compound; symmetry; case; method; remark; result; experiment
rhombohedral GaTlZnO4; R3m; N_O (next to 1 Ga), substitution level 1/16; PBE+D4; -; "M_tot per cell 1 μB; maximum atom-resolved spin moment 0.558 μB"; -
hexagonal CaCsBr3; P6_3/mmc; -; r2SCAN; -; "a 7.848 Å; cell parameter along the c axis 7.121 Å"; -
La4N3H3; P2/m; -; PBEsol; doubtful; directionally averaged hole effective mass (harmonic mean) 1.230 m_0; -
monoclinic Sn3Mg2O8; C2/m; -; PBEsol; -; "a 10.04 Å; unit-cell parameter b 6.140 Å; cell parameter along the c axis 5.367 Å; volumetric mass density 5.440 g cm⁻³; mean nearest-neighbor separation 2.043 Å; β angle of the conventional unit cell 100.6 deg"; -
tetragonal GaPd5As; P4/mmm; Ge_Ga, substitution level 1/4; PBEsol; -; density of states within about 0.4 eV of the Fermi energy 0.224 states/eV per atom; -
Ni4GeSi; -; (010) film, about 10 Å thick (on the ordered crystal's own axes), with Pt for the outermost Ge; PBE; -; density of states within about 0.2 eV of the Fermi energy 0.733 states/eV per atom; -
ScCoTe; F-43m; (110) surface, 4.2 Å film; PBEsol; -; calculated E_gap 0.19 eV; -
monoclinic CoRuSi2; P2_1; (100) face, 13.7 Å thick; PBE; -; work function φ 4.30 eV; -
orthorhombic InSc2N3; Immm; -; r2SCAN; -; bulk modulus K 203 GPa; -
η2-AlCu; C2/m; Zn substituting for Cu (site 2 of 3), 10% Zn; r2SCAN; -; "a 12.04 Å; unit-cell parameter b 4.075 Å; cell parameter along the c axis 6.908 Å; mean distance between the dopant and its 11 nearest neighbours 2.617 Å; relative variation of the volume per atom 1.372 %"; -
WC-type WN; -; (11-20) face, 4.3 Å thick; PBE; doubtful: it includes the strain energy of another functional's geometry; surface energy γ 2.01 J/m²; -
anticotunnite Na2S; -; (001) face, 12.5 Å thick; PBE; -; ionization energy 3.94 eV; -
Hf2Zr3S10; C2/m; sheet, 2 layers; r2SCAN+D3(BJ); -; cleavage energy 0.35 J/m²; -
monoclinic TaZr2HfS8; P2; ultrathin sheet, N = 2 layers; PBE+D3(BJ); -; work function φ 5.30 eV; -
GaCo2As; -; (001) thin film, approximately 9 Å thick, indexed in the ordered unit cell, with Fe on the outermost Co sites; PBE; -; calculated E_gap 0.00 eV; -
rhombohedral HgCdTe2; R3m; (11-20) face, 9.2 Å thick; HSE06; -; calculated minimum vertical band gap 1.645 eV; -
rhombohedral Al5P3As2; R3m; -; PBE+D3(BJ); -; calculated minimum vertical band gap 2.112 eV; -
tetragonal FeAlCo2; P4/mmm; -; PBE; -; "arithmetic mean of the Voigt and Reuss shear moduli 100.0 GPa; polycrystalline Young's modulus (Hill) 254.4 GPa; maximum atom-resolved spin moment 2.749 μB; CoFe–CoAl mixing energy (Pm-3m endmembers as reference) 4.334 meV per atom"; CoFe0.5Al0.5 (Pm-3m): ordered moment = 2.68 μB (film, 10 nm, for Fe, 300 K, XMCD sum rules)
hexagonal MoCrN2; P6_3/mmc; -; PBE; doubtful; "a 2.769 Å; cell parameter along the c axis 10.96 Å; volumetric mass density 8.029 g cm⁻³; mean nearest-neighbor separation 2.071 Å; min. internuclear distance 2.035 Å"; -
monoclinic ZnMgO2; C2/m; (010) face, 7.5 Å thick; RPBE+D3; -; electron affinity (EA) 3.66 eV; -
orthorhombic Sc3InN4; Pmm2; V_N^{0} (site 3 of 4), cell size N_atoms = 32; HSE06+D3(BJ)-ATM; doubtful; "M_tot per cell 0.250 μB; maximum atom-resolved spin moment 0.011 μB"; -
monoclinic Sn2TiS6; C2/m; ultrathin sheet, 1L; LDA; doubtful: it includes the strain energy of another functional's geometry; formation enthalpy -0.71 eV/atom; -
trigonal Zr2HfCN2; P-3m1; Si_C, substitution level 1/4; r2SCAN; -; density of states within about 0.4 eV of the Fermi energy 0.287 states/eV per atom; -
anatase-type ZrO2; I4_1/amd; (110) face, 7.1 Å thick; PW91; -; electron affinity (EA) 2.73 eV; ZrO2 (phase not stated): electron affinity = 2.07 eV